DFT results

YOF (yttrium oxyfluoride) (space group Pnma, No. 62)
functional: B1WC
calculated minimum direct band gap: 7.125 eV
lab value: YOF (R-3m): band gap = 7.2 eV (powder)

2H-copper aluminum oxide (space group P6_3/mmc, No. 194), -1.2% equibiaxial strain in (11-20)
functional: PBEsol
remark: without LO-TO splitting
ω_max(Γ): 853 cm^-1
lab value: unstrained CuAlO2 (rhombohedral delafossite, R-3m): highest zone-centre phonon = 767.2 cm⁻¹ (Raman spectroscopy)

Ge6 Nb2 Ta1 (space group C222, No. 21)
functional: PET-OMat-S (machine-learned potential)
incompressibility: 146 GPa

Ge1 Mg3 N1 (space group Pm-3m, No. 221)
functional: MS2
near-Fermi-level density of states (DOS, window half-width ≈ 0.2 eV): 0.549 states/eV per atom